Computed values

Q: What does PBE give for CaMn2PAs (P3m1)?
A: The mean atomic volume is 20 Å3/atom.

Task: estimate the LDA result for ordered MoSe0.5Te1.5 (P3m1, trigonal).
Answer: calculated minimum direct energy gap 0.845 eV

Task: estimate the PBEsol result for Ag2MgHgAs2S6 (P1) (+1.5% uniaxial strain along [100], other dimensions held) (remark: doubtful).
Answer: hole conductivity effective mass (directional harmonic mean) 0.950 m_e

Q: What does WC give for Ge2N8SiSn3 (Pm, monoclinic) (+2% biaxial strain in the (001) plane)?
A: The calculated energy gap is 0.9 eV.

Experimentally, CsLiMoO4 (F-43m) has a highest zone-centre phonon of 925 cm⁻¹ (single crystal, stimulated Raman scattering).
Q: What does PBE give for lithium cesium molybdate (F-43m, cubic) (remark: without LO-TO splitting)?
A: The highest optical phonon frequency at Γ is 924 cm^-1.

Task: estimate the PBE result for a nanosheet of ordered Sb2S1.5Se1.5 (-1% biaxial strain in its plane).
Answer: energy relative to the unstrained structure 1.292 meV atom⁻¹ and avg. in-plane σ2D (tension > 0) -0.438 N/m

Task: estimate the r2SCAN result for Hf2ZrGeO8 (P2).
Answer: mean atomic volume 13 Å3/atom

Task: estimate the PET-MAD-S 1.6 (machine-learned potential) result for Al3C3Sc (P6_3/mmc, hexagonal).
Answer: GH 133.6 GPa, VRH Young's modulus 310.6 GPa, elastic tensor component C11 339.9 GPa, elastic tensor component C12 89.15 GPa, elastic tensor component C13 60.41 GPa and elastic tensor component C33 287.6 GPa

Experimentally, InNSc3 (Pm-3m) has a volume of 17.60 Å³/atom (diffraction).
Q: What does LDA give for inverse perovskite InNSc3?
A: The mean atomic volume is 17 Å3/atom.

Q: What does PET-MAD-S 1.6 (machine-learned potential) give for AuCl6Cs2Sb (P4/mmm, tetragonal)?
A: The lowest zone-center optical phonon frequency (negative if imaginary) is -53.97 cm^-1.

Q: What does MACE-MPA-0 (machine-learned potential) give for ordered Ge0.25Si0.75 (Cm, monoclinic) (-1.5% uniaxial strain along [100])?
A: The mean atomic volume is 21 Å3/atom.

Task: estimate the PBEsol result for HLaO (Fddd, orthorhombic) (at 12 GPa).
Answer: hole conductivity effective mass (directional harmonic mean) 1.046 m_e

Q: What does PBE give for CuOSSb (R3m, rhombohedral) (at 8 GPa) (remark: without LO-TO splitting)?
A: The highest optical phonon frequency at Γ is 326 cm^-1.

Q: What does SevenNet-l3i5 (machine-learned potential) give for NbO6Sr2Ti (P4/mmm, tetragonal)?
A: The formation enthalpy is -3.0 eV/atom.

Q: What does LDA give for NbS2Sn (P6_3/mmc, hexagonal) (remark: doubtful)?
A: The density of electronic states g(E) within roughly 0.2 eV on either side of the Fermi level is 0.362 states/eV per atom.

Q: What does AM05 give for Al3GaN6Sc2 (Cm, monoclinic)?
A: The calculated minimum direct energy gap is 3.022 eV.

Q: What does PBEsol give for AlCGaO (P3m1, trigonal) (+1.2% uniaxial strain along [0001])?
A: The lowest zone-center optical phonon frequency (negative if imaginary) is 152.3 cm^-1.

Task: estimate the PET-OMAD-S (machine-learned potential) result for In2GaAlSb4 (Pm) (remark: without LO-TO splitting).
Answer: highest optical phonon frequency at Γ 306 cm^-1

Task: estimate the MACE-MPA-0 (machine-learned potential) result for AlPd (Pm-3m, cubic) (on the lattice of PdCu).
Answer: GH 49.01 GPa, VRH Young's modulus 136.0 GPa, elastic tensor component C11 224.7 GPa, elastic tensor component C12 188.6 GPa, elastic tensor component C44 93.08 GPa and polycrystalline Poisson's ratio ν (Hill average) 0.387

Q: What does PET-OMAD-S (machine-learned potential) give for WMoN2 (P3m1) (+1% uniaxial strain along [11-20])?
A: The mean atomic volume is 12 Å3/atom.

Task: estimate the PBE+U result for Li8Eu2Nd5Si10 (Cmmm).
Answer: mean atomic volume 20 Å3/atom

Q: What does r2SCAN+rVV10 give for ordered MnS0.5Te0.5 (Pm, monoclinic) (+0.75% uniaxial strain along [100])?
A: The conduction-band effective mass is 1.42 m_e.

Q: What does bond-order (force field) give for Cd2Te3Zn (Cmc2_1, orthorhombic) (+1% biaxial strain in the (010) plane)?
A: The mean atomic volume is 32 Å3/atom.

As measured, BaSiO3 (P212121) has a formation enthalpy of -389.18 kcal/mol (298 K).
Q: What does MACE-MPA-0 (machine-learned potential) give for barium metasilicate (Amm2, orthorhombic)?
A: The formation enthalpy is -2.8 eV/atom.